Calculated properties

With HSE06, we obtain for ordered Cd0.4Hg0.4Zn0.2S in R3m (biaxially strained by -0.75% in the (0001) plane) (remark: without LO-TO splitting) a highest Γ-point phonon frequency of 325 cm-1. Calculations on Sc3Ag2Zn3 in P-62m with HSE06 yield a volume of 19.4 Å^3/atom. With PBEsol, we obtain for germanium disulfide in Fdd2 a total (electronic + ionic) dielectric constant of 7.0. With r2SCAN, we obtain for full-Heusler YPd2Sn (5 GPa) a wavenumber of the lowest-lying optical phonon at the Brillouin zone centre (negative if imaginary) of 74.10 cm-1, an EPC constant λ of 1.292 and an average distance an electron travels between collisions at 300 K of 2.778 nm. Experiment gives YPd2Sn (Fm-3m) at ambient pressure an electron–phonon coupling constant of 0.7 (polycrystal, by McMillan's formula, inverted McMillan formula from Tc and the Debye temperature). Calculations on ordered In0.75Al0.25Sb0.25As0.75 in R3m with PBEsol yield a B_0 of 55 GPa. Calculations on Ge2SnS2Se4 in P3m1 with rVV10 (remark: doubtful: differences from other cells or methods may come from unequal k-meshes, smearings or other settings; without LO-TO splitting) yield a highest Γ-point phonon frequency of 308 cm-1. Calculations on LaCu2GaGe in I4mm with r²SCAN+SOC yield a density of states N(E) averaged over approximately E_F ± 0.2 eV of 0.362 states/eV per atom. Calculations on aluminum nitride in Fm-3m (biaxially strained by -1.2% in the (001) plane) with r2SCAN yield a strain energy of 3.940 meV per atom and an average in-plane normal stress (+ tensile, − compressive) of -6.564 GPa. With PBEsol, we obtain for NbIrP in P-62m a wavenumber of the lowest-lying optical phonon at the Brillouin zone centre (negative if imaginary) of 103.3 cm-1. Calculations on ordered MgS0.25Se0.75 in Pm-3m (-1.5% [001] uniaxial strain, lateral dimensions fixed) with HSE06 yield a computed electronic band gap of 2.80 eV. Calculations on Li3Au3HF5 in Cm with SevenNet-l3i5+D3(BJ) (machine-learned potential) yield an arithmetic mean of the Voigt and Reuss shear moduli of 18.24 GPa, an E_VRH of 50.07 GPa, a highest Gamma-point phonon wavenumber of the calculated cell of 2238 cm-1, a Hill-averaged Poisson ratio of 0.372, a v_L (polycrystal) of 3.317 km s⁻¹ and an isotropic aggregate V_S of 1.495 km s⁻¹. With HSE06+BSE, we obtain for InAl2N3 in P-3m1 (3 GPa) a real part of the complex refractive index at 589 nm with excitonic effects of 2.492. With r²SCAN+rVV10, we obtain for GeV2S4Se2 in P-3m1 a B_0 of 41 GPa. Calculations on Ga3P2Sb in I-4m2 with r2SCAN yield a lattice parameter a of 4.014 Å, a lattice constant c of 17.03 Å, a mass density of 4.756 g/cm3, a mean nearest-neighbour distance of 2.430 Å, a distance from antimony to the closest atom in its first coordination shell of 2.585 Å and a longest Sb bond length in the first coordination shell of 2.585 Å. With BEEF-vdW, we obtain for BaCd2N2 in P-3m1 a volume of 18.8 Å^3/atom. Calculations on SiGe3 in R3m (-3% biaxial strain in the (0001) plane) with GFN1-xTB (tight binding) (remark: without LO-TO splitting) yield a highest Γ-point phonon frequency of 353 cm-1. Calculations on MgHgS2 in P-4m2 with revM06 yield a computed E_g (direct) of 3.573 eV. With DD-r²SCANH, we obtain for Zr2SnS5Se in P3m1 a computed electronic band gap of 1.37 eV. Calculations on K2Na2TiTe4 in C222 (biaxially strained by -1% in the (100) plane) with PBEsol (remark: without LO-TO splitting) yield a highest Γ-point phonon frequency of 286 cm-1. Calculations on ordered Mg0.5Zn0.5O in R3m (biaxially strained by +1.2% in the (10-10) plane) with LDA yield a volume of 11.7 Å^3/atom. Calculations on CoPtF6 in R-3 (biaxially strained by +1.6% in the (10-10) plane) with PBEsol yield a wavenumber of the lowest-lying optical phonon at the Brillouin zone centre (negative if imaginary) of 123.9 cm-1. With r2SCAN, we obtain for ordered Mn3In0.5Ga0.5C in Fm-3m (-1% strain applied along the [001] axis) a volume of 13.0 Å^3/atom. With HSE03, we obtain for Li5Pd in P-62m (constrained to the Mg5Pd lattice) a density of states N(E) averaged over approximately E_F ± 0.2 eV of 0.338 states/eV per atom. Calculations on Mo3Rh in Pm-3n with OFR2 yield a volume of 15.0 Å^3/atom.